Computed values

[PBEsol, at 300 K with vibrations] monoclinic aluminum niobate: PBEsol volume at 300 K including vibrational effects = 11.85 Å³/atom
[hybrid DFT (HSE06)] stishovite (SiO2) (P42/mnm): calculated band gap E_g = 7.77 eV [expt.: optical gap = 8.75 eV (single crystal, 290 K, optical absorption threshold)]
[DFT (r2SCAN)] Heusler CuAuZn2 (Fm-3m, No. 225): average volume per atom = 14.2 Å³/atom [expt.: volume = 14.38 Å³/atom (diffraction)]
[r2SCAN+rVV10] hexagonal antiperovskite Ba3BiN: theoretical density = 6.30 g cm⁻³, cohesive energy = 3.89 eV atom⁻¹
[PBEsol, for the best-conducting or the mean polarisation] Na3Pt4B2 (Amm2, No. 38), wavelength: 633, thickness: 10: lowest plasmon energy (best-conducting or mean polarization) = 0.79 eV
[a learned potential, on a structure that the potential relaxed and DFT didn't] Zr2Mo (Cmcm): MLIP-relaxed volume (no DFT relaxation) = 19.97 Å³/atom, formation energy from a machine-learning potential on its own relaxed structure without DFT relaxation = 0.044 eV atom⁻¹, ΔE_MLIP vs. competing phases (MLIP-relaxed, not DFT-relaxed) = 104 meV per atom
[vdW-DF3-opt2] PbGe4S5 (Amm2, No. 38): calculated band gap E_g = 0.09 eV
[DFT (r2SCAN)] Mg3Br5F (P31m): maximum phonon frequency ω_max at the Gamma point (no NAC) = 339 cm⁻¹, position of the strongest Raman peak between 120 and 400 cm⁻¹ = 141 cm⁻¹, absolute Raman efficiency of the dominant line in the 120–400 cm⁻¹ window = 105.4 10⁻⁹ per cm and steradian, total Raman scattering efficiency in the 120–400 cm⁻¹ range (excluding LO modes) = 147.0 10⁻⁹ per cm and steradian, area of the most intense Raman band in the 120–400 cm⁻¹ range as a percentage of the full-spectrum area = 65 %
[r2SCAN, from the optical spectrum] Pt2CdGa (P4/mmm, No. 123): free-carrier plasma frequency ω_p = 7.04 eV
[DFT (r2SCAN)] LiPd4H5 (I4/m, No. 87): formation energy per atom = -0.20 eV atom⁻¹
[r2SCAN, averaged at 300 K] AlGe2Se (P-3m1, No. 164): mean hole effective mass m_h* = 0.45 m_e
[phonons alone in r2SCAN, at 300 K] PaGe (Fm-3m): electronic mean free path ℓ at T = 300 K = 7.1 nm